Calculated properties

the orthorhombic SnTi3 (110) surface (film 15.0 angstroms in thickness) was studied in r2SCAN+D3(BJ)+SOC, where its work function Φ equals 4.56 eV. Within optB88-vdW, the MgNbPt2 (110) surface (P4/mmm) (film 8.1 angstroms in thickness) is found to have a work function Φ of 4.67 eV. the CrW (001) surface (Imma) (film 12.8 angstroms in thickness) was studied in DFT-PBEsol, where its work function Φ equals 4.92 eV. the FeS2Tl (100) surface (C2/m) (film 15.1 angstroms in thickness) was studied in DFT-HSE06 (remark: not the ground state; doubtful), where its work function Φ equals 4.02 eV. the InLa5Se4 (110) surface (I4/m) (film 13.7 angstroms in thickness) was studied in r2SCAN+SOC, where its work function Φ equals 2.33 eV. the Co2Ni3Pt5 (100) surface (C2/m) (film 4.1 angstroms in thickness) was studied in DFT-r2SCAN, where its work function Φ equals 4.63 eV. Within DFT-PBEsol, the (100) surface of Ba6CaMg (I4/mmm) (12.7 Å film) is found to have a work function Φ of 2.50 eV. Within DFT-r2SCAN, the Au3Sn3Zn (0001) surface (R-3) (film 11.5 angstroms in thickness) is found to have a work function Φ of 4.57 eV. Within DFT-PBEsol, a (0001)-cut slab of Ni2Sn3 (with a thickness of about 12 Å) is found to have a work function Φ of 3.98 eV. the CuPtZn3 (001) surface (C2/c) (film 8.7 angstroms in thickness) was studied in optPBE-vdW, where its work function Φ equals 4.84 eV. Within DFT-PBEsol, the BiO6Ru2 (11-20) surface (P-31m) (film 7.8 angstroms in thickness) is found to have a work function Φ of 5.29 eV. The (11-20) surface of Au3AgZn4 (R-3m) (4.4 Å film) was studied in DFT-HSE06, where its work function Φ equals 4.46 eV. Within DFT-r2SCAN, the (100) surface of Ti2Pt2Pd (P4/mbm) (14.6 Å film) is found to have a work function Φ of 4.43 eV. Within HSE12s, the AlMoRu (110) surface (I4mm) (film 10.4 angstroms in thickness) is found to have a work function Φ of 4.66 eV. Within mBEEF, a (010)-cut slab of InPd4Sb3 (~11 Å thick, indexed on the ordered crystal's axes, outermost Sb replaced by As) is found to have a work function Φ of 5.05 eV. the Ba2Bi3O2Sr4 (100) surface (I4/mmm) (film 7.6 angstroms in thickness) was studied in DFT-PBEsol, where its work function Φ equals 2.95 eV. Within DFT-PBEsol, the Ag2AlY4Zn (10-10) surface (R-3m) (film 5.8 angstroms in thickness) is found to have a work function Φ of 3.41 eV. the Co3GeNiSi (100) surface (Pmn21) (film 7.4 angstroms in thickness) was studied in DFT-r2SCAN (remark: doubtful), where its work function Φ equals 4.77 eV. the Pt2Sc3Sn3 (10-10) surface (P-62m) (film 12.8 angstroms in thickness) was studied in DFT-HSE06, where its work function Φ equals 3.89 eV. the IrRh2Zn (100) surface (I-4m2) (film 3.8 angstroms in thickness) was studied in DFT-r2SCAN, where its work function Φ equals 4.87 eV. Within BEEF-vdW, the CoHfSi (100) surface (P4/nmm) (film 9.2 angstroms in thickness) is found to have a work function Φ of 4.20 eV. Within DFT-r2SCAN, the 4H-elemental silver (11-20) surface (P63/mmc) (film 8.6 angstroms in thickness) is found to have a work function Φ of 4.12 eV. Experiment gives Ag (fcc polycrystalline, Fm-3m) a work function of 4.4 eV (UPS). the Ir2Rh (101) surface (P4/mmm) (film 10.5 angstroms in thickness) was studied in rev-vdW-DF2, where its work function Φ equals 5.19 eV. the CoGe2Y (100) surface (Cmcm) (film 10.2 angstroms in thickness) was studied in DFT-r2SCAN, where its work function Φ equals 4.18 eV. Within DFT-PBEsol, the Al4Co3Cu (110) surface (P4/mmm) (film 4.0 angstroms in thickness) is found to have a work function Φ of 4.80 eV. Within DFT-r2SCAN, the InSY3 (100) surface (Cmcm) (film 5.8 angstroms in thickness) is found to have a work function Φ of 2.90 eV. Within DFT-r2SCAN, the CoHf5Zn4 (110) surface (P4/mmm) (film 9.1 angstroms in thickness) is found to have a work function Φ of 4.31 eV. the CHf2NZr2 (100) surface (Cmmm) (film 3.8 angstroms in thickness) was studied in DFT-PBEsol, where its work function Φ equals 3.73 eV. the LaSb6Y5 (010) surface (C2/m) (film 13.1 angstroms in thickness) was studied in DFT-PBEsol, where its work function Φ equals 4.03 eV. Within DFT-PBEsol, the Co4Ga3Zn (11-20) surface (R-3m) (film 10.0 angstroms in thickness) is found to have a work function Φ of 4.94 eV. Within HSE12s, a (001)-cut slab of AgFe2Pd6 (thickness ≈ 8 Å, indices referred to the ordered cell) is found to have a work function Φ of 4.34 eV. Within DFT-PBEsol, a nanosheet of AgP2S6V (remark: not the ground state) is found to have a work function Φ of 5.46 eV.